Calculated properties

Q: What does hybrid DFT (HSE06) give for LaPtSbO6 (space group P312) (-2.4% biaxial strain in the (10-10) plane, other dimensions held)?
A: The calculated lowest direct band-gap energy E_dir is 4.453 eV, the E_strained − E_unstrained is 18.35 meV/atom and the mean in-plane stress σ∥ (positive = tensile) is -8.825 GPa.

Q: What does MS0 give for TaVGe (space group Imma)?
A: The calculated bandgap energy is 0.0 eV.

Q: What does HSE12 give for Fe6In2SnPb3 (space group Imm2) (at 9 GPa) (remark: not the ground state)?
A: The average DOS within approximately ±0.4 eV of the Fermi level is 0.283 states/eV per atom, the spin polarisation near the Fermi level is -5.48 % and the highest spin moment of any atom is 2.936 μ_B.

Q: What does TPSS give for FeIr2Zn (space group P4/mmm, tetragonal) (+3% biaxial strain in the (001) plane)?
A: The magnetic moment is 0.0 μB/atom.

Q: What does r2SCAN+rVV10 give for Hf2TiTe6 (space group C2/m, monoclinic) (remark: doubtful: it includes the strain energy of another functional's geometry)?
A: The formation enthalpy is -0.9 eV atom⁻¹.

Task: estimate the r2SCAN+D3(BJ) result for PICl6 (space group P-421m, tetragonal).
Answer: optical reflectivity at a wavelength of 589 nm 12.21 %, RI at 589 nm 2.074, optical constant k at λ = 589 nm 0.000, RI at 193 nm 1.677 and optical constant k at λ = 193 nm 0.106

Q: What does DFT-PBEsol give for Rb2CaMgSb2 (space group P-4m2, tetragonal) (+0.5% uniaxial strain along [001])?
A: The calculated bandgap energy is 1.2 eV.

Q: What does BEEF-vdW give for MnPd3Ni4 (space group Immm, orthorhombic)?
A: The average DOS within approximately ±0.2 eV of the Fermi level is 1.143 states/eV per atom, the spin polarisation near the Fermi level is -73.02 % and the highest spin moment of any atom is 3.834 μ_B.

Q: What does PET-OMat-S (machine-learned potential) give for Ti2NbMn3 (space group P4/mmm, tetragonal)?
A: The formation enthalpy is -0.2 eV atom⁻¹.

Q: What does HLE17 give for Co2AlSi2 (space group P-3m1) (-3% biaxial strain in the (0001) plane)?
A: The average DOS within approximately ±0.2 eV of the Fermi level is 0.254 states/eV per atom.

Task: estimate the hybrid DFT (HSE06) result for Ca4Bi4O8IBr3 (space group Cm, monoclinic) (-1.5% biaxial strain in the (010) plane).
Answer: calculated lowest direct band-gap energy E_dir 4.340 eV

Task: estimate the DFT-PBEsol result for RbCuSe (space group P63/mmc, hexagonal).
Answer: formation enthalpy -0.6 eV atom⁻¹

Task: estimate the DFT (r2SCAN) result for Y2Zn2In (space group P4/mbm, tetragonal).
Answer: crystallographic density Dx 6.200 g/cm^3, average nearest-neighbor distance 2.781 Å, cell parameter a 7.180 Å, unit cell dimension c 4.399 Å and average distance from the Zn site to its 9 nearest neighbors 2.951 Å

Task: estimate the DFT-PBEsol result for ZrTi2Ta6 (space group C2/m, monoclinic).
Answer: crystallographic density Dx 13.18 g/cm^3, average nearest-neighbor distance 2.784 Å, cell parameter a 9.904 Å, b-axis lattice constant 4.650 Å, unit cell dimension c 7.157 Å and β (conventional cell) 103.3 °

Q: What does MACE-MPA-0 (machine-learned potential) give for NpPd2Si2 (space group I4/mmm, tetragonal) (remark: not the ground state)?
A: The formation enthalpy is -0.6 eV atom⁻¹.

Task: estimate the DFT-PBEsol result for FeRuO4 (space group Imm2, orthorhombic).
Answer: magnetic moment 0.0 μB/atom

Task: estimate the DFT-PBEsol result for Cs2HfBr5I (space group I4mm, tetragonal) (-2% biaxial strain in the (110) plane) (remark: doubtful).
Answer: conduction-band effective mass 1.29 mₑ

Task: estimate the hybrid DFT (HSE06) result for Ca3GeSe4 (space group P4/mmm, tetragonal).
Answer: calculated bandgap energy 1.4 eV

Task: estimate the DFT (LDA) result for Fe5GaGe2 (space group I4/mmm, tetragonal).
Answer: elastic stiffness coefficient c13 184.5 GPa, elastic stiffness coefficient c33 376.8 GPa, elastic stiffness coefficient c44 144.3 GPa, highest spin moment of any atom 2.249 μ_B, MCA energy (positive for easy-axis anisotropy) -0.007 meV/atom and MAE per unit volume (positive for easy-axis anisotropy) -0.108 MJ/m³

Q: What does SevenNet-0 (machine-learned potential) give for LaGaB2O6 (space group R-3, rhombohedral) (on the lattice of YGaB2O6)?
A: The elastic stiffness coefficient c44 is 50.44 GPa, the Voigt-Reuss-Hill Poisson ratio ν_VRH is 0.358, the polycrystalline longitudinal sound velocity is 6.980 km/s, the polycrystalline transverse sound velocity is 3.283 km/s and the Debye temperature (elastic) is 503.2 K.

Q: What does DFT (r2SCAN) give for Ta4SnC2Se (space group P-6m2, hexagonal) (-1.5% uniaxial strain along [1-100]) (remark: doubtful)?
A: The E_strained − E_unstrained is 1.714 meV/atom.

Task: estimate the r2SCAN+D3(BJ) result for C6H9N3S2 (space group P21, monoclinic) (remark: doubtful).
Answer: conduction-band effective mass 2.80 mₑ

Q: What does DFT (r2SCAN) give for NaLiCa2Br6 (space group R3, rhombohedral)?
A: The conduction-band effective mass is 0.35 mₑ.

Q: What does hybrid DFT (HSE06) give for MgAg2TeSe4 (space group Cmmm, orthorhombic)?
A: The calculated bandgap energy is 0.0 eV.

Task: estimate the DFT (r2SCAN) result for Cu3SbTe4 (space group Fmm2, orthorhombic) (I-42m order).
Answer: average DOS within approximately ±0.4 eV of the Fermi level 0.357 states/eV per atom

Q: What does MS-PBEl give for Hf3S2Te4 (space group P3m1, trigonal) (remark: doubtful: it includes the strain energy of another functional's geometry)?
A: The formation enthalpy is -1.1 eV atom⁻¹.

Task: estimate the DFT (LDA) result for SrO4 (strontium superoxide) (space group C2/c, monoclinic).
Answer: cell volume per atom 11 Å³ per atom

Q: What does hybrid DFT (HSE06) give for KLuFeCl6 (space group P312, trigonal)?
A: The highest spin moment of any atom is 3.664 μ_B.

Task: estimate the DFT-PBEsol result for C14 TaCo2 (+1% biaxial strain in the (0001) plane).
Answer: cell volume per atom 12 Å³ per atom
In experiments on unstrained TaCo2 (Fd-3m), the volume is 12.59 Å³/atom (diffraction).

Q: What does DFT (r2SCAN) give for Nb5Ag3 (space group Cmm2, orthorhombic)?
A: The crystallographic density Dx is 9.256 g/cm^3, the average nearest-neighbor distance is 2.771 Å, the cell parameter a is 3.346 Å, the b-axis lattice constant is 4.417 Å, the unit cell dimension c is 19.13 Å and the first-shell ⟨d⟩ at the Nb site is 2.983 Å.

Task: estimate the DFT-PBEsol result for Mg3Co4Ga (space group P4/mmm).
Answer: crystallographic density Dx 6.100 g/cm^3, average nearest-neighbor distance 2.536 Å, cell parameter a 2.920 Å, unit cell dimension c 12.08 Å and first-shell ⟨d⟩ at the Co site 2.656 Å

Q: What does DFT-PBEsol give for Pd2NiSn4 (space group C2/m, monoclinic)?
A: The formation enthalpy is -0.4 eV atom⁻¹.